Calculated properties

Within PBE+D3, monoclinic ordered Sr$_{0.25}$Ca$_{0.75}$O(010) surface (space group C2/m, no. 12) (slab thickness = 6.9 Å) (remark: doubtful: it includes the strain energy of another functional's geometry) is found to have an E$_{surf}$ of 1.6 J m⁻².
Within PBEsol+D3, Se substituting for Cl (next to 4 Cs and 2 Rb) in CsRbCl2 (space group P4/mmm) (1 in 16) is found to have a total spin moment per cell of 1 Bohr magnetons and a largest local magnetic moment (spin contribution) of 0.859 Bohr magnetons.
Within GGA-PBE, a neutral Se antisite on the S site (site 1 of 3) in a sheet of ordered SnS$_{1.5}$Se$_{0.5}$ (supercell of 36 atoms) is found to have an EA of 5.2 eV.
Within GGA-PBEsol, a neutral Ni antisite on the Sn site in cubic Ni$_2$AuSn (space group Fm-3m, no. 225) (supercell of 32 atoms) is found to have an electronic density of states near the Fermi level (within about 0.4 eV) of 0.646 states/eV per atom.
Measurements on Cs2SnCl6 (Fm-3m) find a volume of 30.78 Å³/atom (diffraction). Within GGA-PBEsol, Cs2SnCl6 (space group I4/mmm) is found to have a cell volume per atom of 31 Å³ per atom.
A slab model of the (110) surface of ZnSe (zinc selenide) (thickness ~10 Å, O replacing the outermost Se atoms) was studied in HSE06@PBE, where its calculated bandgap energy equals 1.4 eV.
Within HSE06+D3(BJ), trigonal Al$_3$PAsSb(11-20) surface (space group P3m1, no. 156) (slab thickness = 6.2 Å) is found to have an ionization energy of 5.6 eV.
A neutral Se antisite on the S site (site 2 of 2) in monoclinic Zn$_3$S$_2$Se (space group P2$_1$, no. 4) (relative to the pure elements, supercell of 24 atoms) was studied in r²SCAN, where its defect formation energy equals 0.3 eV.
A neutral Ni-site vacancy in B20 nickel monosilicide (space group P2$_1$3, no. 198) (supercell of 32 atoms, under nickel-rich conditions) was studied in PET-OMat-S (machine-learned potential), where its defect formation energy equals 1.1 eV.
Within GGA-PBE, rhombohedral ordered Na$_{0.5}$Li$_{0.5}$TaO$_3$ (space group R3, no. 146) is found to have an enthalpy of formation of -2.7 eV/atom.
Within GGA-PBE, trigonal Ga$_4$AlB$_3$N$_4$As$_4$ (space group P3m1, no. 156) (remark: doubtful: it includes the strain energy of another functional's geometry) is found to have an enthalpy of formation of -0.2 eV/atom.
Within GGA-PBE, hexagonal Be$_2$YN$_2$Br(11-20) surface (space group P-6m2, no. 187) (slab thickness = 6.3 Å) (remark: doubtful: the cells may differ in a second way, such as a distortion that only some of them made, so their differences needn't come from the stated change) is found to have an ionization energy of 3.6 eV.